WTaGeSi3(010) slab (Amm2), thickness t = 6.9 Å by DFT (PBE) -> work function 4.43 eV
γ-CuTi(001) slab, thickness t = 17.5 Å by DFT-LDA (remark: doubtful: it includes the strain energy of another functional's geometry) -> surface energy 2.83 J/m²
yttrium scandium nitride (YSc2N3) (I4/mmm) by AM05 -> volume 12.4 Å³ per atom
intermetallic Rh2Al9 (P21/c) by DFT (PBEsol) -> lattice constant a 6.319 Å, lattice constant b 6.417 Å, lattice constant c 8.674 Å, density 4.253 g/cm³, mean distance to the nearest neighbour 2.509 Å, β of the conventional cell 95.12 ° [measured: a = 6.35 Å (X-ray diffraction, on the paper's own axes)]
Al2GaAs2P(010) slab (Cm), thickness t = 4.0 Å by HSE06@PBE -> calculated band gap 2.72 eV
NiCoGeSi (Pmc21) by PET-OMat-S (machine-learned potential) -> lowest optical phonon at the zone centre (negative if imaginary) 127.8 cm⁻¹
intermetallic Ta2Co(101) slab (I4/mcm), thickness t = 9.5 Å by DFT-LDA -> work function 4.13 eV
cadmium chloride (CdCl2) (R-3m), nanosheet, thickness of 4 layers by PBE+D3(BJ) -> cleavage energy 0.20 J/m²
lead cadmium telluride (PbCdTe2) (R-3m), I replacing Te (ITe), 1/14 substitution by DFT (PBE) -> lattice constant a 4.509 Å, lattice constant c 22.01 Å, mean distance from the doped site to its 6 nearest neighbours 3.365 Å, change in volume per atom 1.167 %
InBGa4Al6Sb12 (Cm) by DFT (PBEsol) -> formation energy -0.03 eV per atom
EuGe2-type CaSi2(11-20) slab (P-3m1), thickness t = 11.6 Å by DFT-LDA (remark: doubtful: it includes the strain energy of another functional's geometry) -> surface energy 0.97 J/m²
epsilon-CoSi(001) slab, thickness t = 4.4 Å by DFT (PBEsol) -> work function 4.70 eV [measured: CoSi (P213): work function = 4.87 eV (polycrystal)]
Pb3Si3N8 (C2), S replacing N (SN) (site 1 of 4), x_S = 12.5% by r2SCAN+D3(BJ) -> density of states within about 0.4 eV of the Fermi level 0.182 states/eV per atom
Bi2Sb2SeTe5 (P2/m) by PET-OMat-S+D3(BJ) (machine-learned potential) -> volume 31.8 Å³ per atom
zinc-blende Sn0.5Ge0.5(110) slab, 8.7 Å layer with hydrogen surface passivation by DFT (PBEsol) -> electron affinity 3.78 eV
nickel sulfide (NiS) (P42/mmc), (101) surface, thickness t = 8.5 Å by DFT-LDA -> electron affinity 5.21 eV